DFT results

## K, (110) slab, ~11 Å thick
PBE results
calculated band gap: 0.00 eV

## Ni3Fe intermetallic (I4/mmm, tetragonal), (100) slab, t_film = 3.5 Å
LDA results
magnetic moment: 1.24 μB per atom

## scandium indium nitride (Sc2InN3) (Immm, orthorhombic)
MACE-MPA-0 (machine-learned potential) results
volume: 11.9 Å³ per atom

## MnNi2Al intermetallic (Fm-3m, cubic), (110) slab, t_film = 4.0 Å
CHGNet 0.3.0 (machine-learned potential) results
surface energy: 1.22 J/m²

## ordered GaTe0.5Se0.5 (P-6m2, hexagonal)
PBE+D4 results
shear modulus (Hill average): 18.76 GPa
Young's modulus (Hill average): 46.86 GPa
elastic constant C11: 80.07 GPa
elastic constant C12: 16.62 GPa
elastic constant C13: 15.88 GPa
elastic constant C33: 38.78 GPa

## Ge2PdPt3Si2 (Pm, monoclinic)
PBEsol results
density: 11.99 g/cm³
mean distance to the nearest neighbour: 2.453 Å
lattice constant a: 5.660 Å
lattice constant b: 3.614 Å
lattice constant c: 12.09 Å
β of the conventional cell: 90.03 °

## GaAs, (10-10) film, about 10 Å thick, with Sb for the outermost As
PBE results
electron affinity: 3.69 eV

## 3C-CSi (F-43m, cubic), neutral fluorine at an interstitial site (F_i), Si-rich environment, 54 atoms per supercell
LDA results
formation energy: 1.98 eV

## AlGaPSb (R3m, rhombohedral)
PBEsol results
volume: 24.6 Å³ per atom

## alpha-AsF6Na, substitutional phosphorus on the arsenic site (PAs), 1 out of 4
PBEsol results
lattice constant a: 5.309 Å
lattice constant c: 14.06 Å
mean distance from the doped site to its 6 nearest neighbours: 1.634 Å
change in volume per atom: -0.652 %

## Al3C2GaO2 (Pm, monoclinic)
r2SCAN+D3(BJ) results
remark: doubtful: it includes the strain energy of another functional's geometry
formation energy: -1.14 eV per atom

## Hf2AgCd (P4mm), neutral Cd interstitial, under -1.5% of biaxial strain in the (001) plane, 32-atom cell
PBE results
largest shift of a host atom: 1.222 Å

## Na2FeZnAs2 (P-4m2), neutral Fe-on-As antisite, 24-atom cell
PBEsol results
remark: not the ground state
density of states within about 0.4 eV of the Fermi level: 0.608 states/eV per atom
spin polarisation near the Fermi level: -56.45 %
net spin moment of the cell: 14.42 μB
largest spin moment on one atom: 2.655 μB

## lutetium iron gallium oxide (LuFeGaO4) (Cm, monoclinic)
vdW-DF results
magnetic moment: 0.58 μB per atom

## GeMoSi (Cmmm, orthorhombic)
PBEsol results
density of states within about 0.2 eV of the Fermi level: 0.150 states/eV per atom

## S3Se2Te3Zn8 (Pm, monoclinic)
optB86b-vdW results
hole mass (harmonic mean over directions): 0.225 m_e

## MoIr (P-6m2), (11-20) surface, 8.2 Å film
PBEsol results
work function: 4.65 eV

## Ge2NbSi2Ti (C2, monoclinic)
PBE results
shortest distance between two atoms: 2.582 Å

## BP, sheet
PBE results
lattice constant a: 3.215 Å
height between the outermost atoms: 0.000 Å

## AlGa2N2P (P3m1, trigonal)
PBE+D3(BJ) results
density of states within about 0.4 eV of the Fermi level: 0.068 states/eV per atom

## BrClCuLi (P3m1, trigonal)
PBEsol results
formation energy: -1.03 eV per atom

## Li3SeTe2Tl (P4/mmm, tetragonal)
PBEsol results
bulk modulus: 33 GPa

## AlAsGaN (P3m1, trigonal), (11-20) slab, t_film = 7.2 Å
PBEsol results
remark: doubtful: it includes the strain energy of another functional's geometry
surface energy: 0.26 J/m²

## gallium aluminum oxide (GaAlO3) (R3m, rhombohedral), free-standing 2D crystal, number of layers: 1
PBE+D3(BJ) results
formation energy: -2.28 eV per atom

## indium gallium aluminum phosphide (InGaAlP3) (Imm2, orthorhombic)
r2SCAN results
formation energy: -0.53 eV per atom

## zirconium nickel germanide (ZrNiGe2) (Pmn21, orthorhombic), (100) slab, t_film = 7.9 Å
LDA results
density of states within about 0.2 eV of the Fermi level: 0.448 states/eV per atom

## CoNi2Si6 (I4/mmm)
PBE results
formation energy: -0.41 eV per atom

## Mg3ZnO4 (Pm-3m)
mBJ results
calculated widest gap near the Fermi level: 4.202 eV
calculated gap between filled and empty levels: 4.202 eV

## yttrium bismuth oxide (YBiO4) (I41/amd, tetragonal), substitutional barium on the yttrium site (BaY), 1 out of 4
SevenNet-l3i5 (machine-learned potential) results
substitution energy: 4.63 eV

## Ag2InGaSe4 (I-4)
r2SCAN0 results
calculated band gap: 1.91 eV
experiment: AgGa0.5In0.5Se2 (alloy, I-42d): band gap = 1.4 eV (optical transmission edge)

## Ge4S2SeTe (Pm, monoclinic)
rev-vdW-DF2 results
bulk modulus: 30 GPa

## AgCl6CsRbSb (F-43m, cubic)
LDA (VWN) results
electron effective mass: 0.34 electron masses